## Rb2Al2SO3 (R-3m, rhombohedral)
DFT-PBE results
me*: 0.37 m₀

## Y2TlAs3 (P-6m2, hexagonal)
PET-MAD-S 1.6 (machine-learned potential) results
lowest optical-branch frequency at the BZ center (negative for an imaginary mode): 49.01 cm^-1

## Al2In2BiAs2Sb (Pmm2)
DFT (LDA) results
volume: 28.4 Å^3/atom

## WMoS3Se (P3m1), +2% biaxial strain in the (0001) plane
DFT (LDA) results
me*: 0.60 m₀

## NiCu2Sn (P-6m2, hexagonal)
DFT-r2SCAN results
mean density of states in a window of roughly ±0.2 eV centred on EF: 0.579 states/eV per atom
⟨vF⟩: 5.938 10⁵ m/s

## Ga3AlAs4 (P-4m2, tetragonal), (001) plane strained biaxially by +2%, remaining dimensions unchanged
r2SCAN+D3(BJ) results
lowest optical-branch frequency at the BZ center (negative for an imaginary mode): 72.37 cm^-1

## LiScCoH5 (P4/nmm), -1.5% biaxial strain in the (001) plane
DFT-HSE06 results
remark: doubtful: the step to a band edge, which was taken from another method's bands, may not hold here
theoretical minimum direct energy gap: 1.356 eV

## ZrSiC2 (Cm)
GLLB-SC results
remark: doubtful
me*: 2.08 m₀

## LaYSc2O6 (P4/mmm, tetragonal)
DFT-PBEsol results
volume: 12.8 Å^3/atom

## InGaAl2N4 (I-42m, tetragonal), shear strain of +6.75% between the [100] and [001] directions
MACE-MPA-0 (machine-learned potential) results
elastic strain energy: 24.37 meV per atom
τ_shear: 9.414 GPa

## Ga2CS (P3m1)
GW (G₀W₀@PBE) results
theoretical electronic band gap: 1.88 eV

## Zn7SnS4Se4 (Cmmm)
DFT-PBEsol results
crystallographic density Dx: 5.917 g/cm^3
mean nearest-neighbor separation: 2.570 angstrom
length of lattice vector a: 7.400 angstrom
lattice constant b: 14.82 angstrom
cell length c: 5.223 angstrom
mean Zn-site bond distance (CN = 6): 2.606 angstrom

## KAsO2 (Pbcm, orthorhombic), (100) plane strained biaxially by +2%, remaining dimensions unchanged
DFT-PBEsol results
static relative permittivity: 7.8

## delafossite CuInO2 (R-3m, rhombohedral)
PET-MAD-S 1.6 (machine-learned potential) results
volume: 13.7 Å^3/atom
experiment: volume 13.60 Å³/atom (diffraction)

## VSbO3 (Cc)
PBE+U results
volume: 13.8 Å^3/atom

## B4 MgO, (11-20) plane strained biaxially by +3%, remaining dimensions unchanged
MACE-MPA-0 (machine-learned potential) results
elastic strain energy: 16.37 meV per atom
average in-plane stress (tensile positive): 6.657 GPa

## Al2SeS, sheet
PBE+D3(BJ) results
remark: doubtful
me*: 0.55 m₀

## PdPt3Ge4 (Pm)
rVV10 results
mean density of states in a window of roughly ±0.2 eV centred on EF: 0.275 states/eV per atom

## HfTi3Si4 (P21/m), -2.25% uniaxial strain along [100]
DFT (LDA) results
mean density of states in a window of roughly ±0.4 eV centred on EF: 0.393 states/eV per atom

## Ti5CoSn3 (P63/mcm, hexagonal)
DFT-PBE results
net spin moment: 0.00 Bohr magnetons per atom

## CaNdCoO4 (Cmcm, orthorhombic)
PBE+U results
length of lattice vector a: 5.299 angstrom
lattice constant b: 11.94 angstrom
cell length c: 5.311 angstrom

## TiWCo4 (F-43m, cubic)
DFT-PBE results
mean density of states in a window of roughly ±0.2 eV centred on EF: 1.570 states/eV per atom
spin polarization near the Fermi level: -11.36 %
largest single-site spin moment (m_max): 0.306 Bohr magnetons

## Cd4STe3 (Pmm2, orthorhombic), lattice fixed to that of Hg4STe3
PBE0 results
theoretical minimum direct energy gap: 2.027 eV

## Mg2SiGeO6 (R3, rhombohedral)
GW (G₀W₀@PBE) results
theoretical electronic band gap: 7.65 eV